ordered In₀.₈Al₀.₂P₀.₈As₀.₂ (R3m, rhombohedral) / r2SCAN meta-GGA / electron effective mass 0.09 m_0
FeCoPt (P63/mmc) / PBEsol+SOC / net spin moment 1.61 μB/atom
B3AlSb4 (Amm2) / WC / computed VBM–CBM gap 0.00 eV
Ca₃OTe₂ (P3̄m1, trigonal) / r2SCAN meta-GGA / ΔEf -2.04 eV atom⁻¹
Al₃Zr₂Hf₂ (P6/mmm, hexagonal) / LAK / near-Fermi-level density of states (DOS, window half-width ≈ 0.2 eV) 0.428 states/eV per atom
Rb3NbO4 (I-42m), +4.5% biaxial strain in the (100) plane / HSE06 hybrid DFT / computed VBM–CBM gap 4.55 eV
CuSr (P6₃/mmc, hexagonal) / DFT (PBEsol) / ΔEf -0.07 eV atom⁻¹
NbO (niobium(II) oxide) (Pm3̄m, cubic), sheared by +2.25% between the [001] and [110] axes / AM05 / near-Fermi-level density of states (DOS, window half-width ≈ 0.2 eV) 0.386 states/eV per atom / total energy per atom referenced to zero strain 2.260 meV per atom / shear stress component 2.588 GPa
SbNiF₆ (R3̄, rhombohedral), P = 6 GPa / TM / cell volume per atom 11.6 Å³ per atom
Nb₃KRb₂O₉ (P3m1, trigonal), P = 12 GPa / HSE06 hybrid DFT / computed direct gap Eg,dir 3.709 eV / median energy of optical transitions 9.214 eV
Pd5Cu3 (P4/mmm) / HSE06 hybrid DFT / near-Fermi-level density of states (DOS, window half-width ≈ 0.2 eV) 0.392 states/eV per atom
higher manganese silicide Mn₄Si₇, [001] axis strained uniaxially by -0.8% / TM / computed VBM–CBM gap 0.92 eV; vs measured: unstrained Mn4Si7 (P-4c2): band gap 0.6 eV (from intrinsic conduction above 500 C, compositions MnSi1.73 to MnSi1.75)
Pt₃Zr (I4/mmm, tetragonal) / HSE06 hybrid DFT / cell volume per atom 16.3 Å³ per atom; vs measured: Pt3Zr (Pm-3m): volume 15.88 Å³/atom (diffraction)
CdB₂Te₄ (I422, tetragonal), constrained to the PbB₂Te₄ lattice / r2SCAN meta-GGA / near-Fermi-level density of states (DOS, window half-width ≈ 0.2 eV) 0.106 states/eV per atom
Hf3VCo4 (P4/mmm), -2% biaxial strain in the (001) plane / SevenNet-l3i5 (machine-learned potential) / total energy per atom referenced to zero strain 3.363 meV per atom / mean in-plane stress σ∥ (positive = tensile) -1.564 GPa
Sn₃Pd₄Au₂ (P1̄, triclinic), constrained to the Au₂Ag₄Sn₃ lattice / DFT (PBEsol) / near-Fermi-level density of states (DOS, window half-width ≈ 0.2 eV) 0.444 states/eV per atom
In₅Zr₄Mg (P4/mmm, tetragonal) / LAK (remark: doubtful: it includes the strain energy of another functional's geometry) / ΔEf -0.29 eV atom⁻¹
BNH₂ (P4₃2₁2, tetragonal), P = 1 GPa / rVV10 (remark: without LO-TO splitting) / highest-frequency Γ mode without LO–TO splitting 3475 cm-1; vs measured: BNH2 (P43212) at ambient pressure: highest zone-centre phonon 3442 cm⁻¹ (105 K, ATR infrared spectroscopy)
Y4Pt4Ga (C2/m) / SevenNet-0 (machine-learned potential) / Hill-averaged shear modulus GH 20.85 GPa / Young's modulus E in the Hill approximation 58.65 GPa / Hill-averaged Poisson ratio 0.406 / aggregate compressional wave velocity VP 3.597 km/s / shear sound speed (polycrystalline) 1.430 km/s / Debye temperature ΘD from the average sound velocity 172.6 K
Cd2Sn2STe3 (P4mm), on the lattice of Pb2Sn2STe3 / LDA (VWN) / near-Fermi-level density of states (DOS, window half-width ≈ 0.2 eV) 0.276 states/eV per atom
PtCaGe₂ (R3̄m, rhombohedral) / r²SCAN+rVV10 / ΔEf -0.71 eV atom⁻¹
NiLaO₂ (P4/mmm, tetragonal), P = 15 GPa / r2SCAN meta-GGA / relative change in volume ΔV/V0 -7.807 %
Rb2LiAlH6 (Fm-3m) / DFT (PBEsol) / computed VBM–CBM gap 2.18 eV
pyrite-type tin(IV) oxide (Pa3̄, cubic), sheared by +1.12% between the [110] and [001] axes / DFT (PBEsol) (remark: doubtful) / harmonic average of the effective mass of holes over crystal directions 2.274 m_0
SnInCa (P6₃/mmc, hexagonal), P = 2 GPa / r2SCAN meta-GGA / relative change in volume ΔV/V0 -4.237 %
Ru₂La₃Ge₃ (C2/m, monoclinic), constrained to the La₃Ru₂Sn₃ lattice / r2SCAN meta-GGA / Debye temperature ΘD from the average sound velocity 221.6 K
TiAl5TaRe2 (Cm) / r2SCAN meta-GGA / theoretical density 8.947 g/cm3 / mean nearest-neighbour distance 2.650 angstrom / unit-cell parameter a 9.650 angstrom / unit-cell edge length b 3.264 angstrom / unit cell dimension c 9.133 angstrom / angle β between the conventional lattice vectors a and c 108.2 °
Sn₄Cu₄Pt₃NiSc₄ (P4̄3m, cubic) / DFT-LDA / computed VBM–CBM gap 0.00 eV
Al₄NiPtCu₂ (Pmmm, orthorhombic) / optPBE-vdW / near-Fermi-level density of states (DOS, window half-width ≈ 0.4 eV) 0.247 states/eV per atom
Al₂Pt₄MnCr (P4mm, tetragonal) / DFT (PBEsol) / unit-cell parameter a 3.981 angstrom / unit cell dimension c 7.168 angstrom / theoretical density 13.76 g/cm3 / mean nearest-neighbour distance 2.667 angstrom
ordered PbZnSe₀.₅Te₁.₅ (P3m1, trigonal) / r2SCAN meta-GGA / unit-cell parameter a 4.356 angstrom / unit cell dimension c 17.13 angstrom / theoretical density 5.941 g/cm3 / mean nearest-neighbour distance 2.710 angstrom
In₂Cu₂Pd₃ (R3̄m, rhombohedral), +1% biaxial strain parallel to (0001), zero out-of-plane strain / r²SCAN+SOC / near-Fermi-level density of states (DOS, window half-width ≈ 0.2 eV) 0.347 states/eV per atom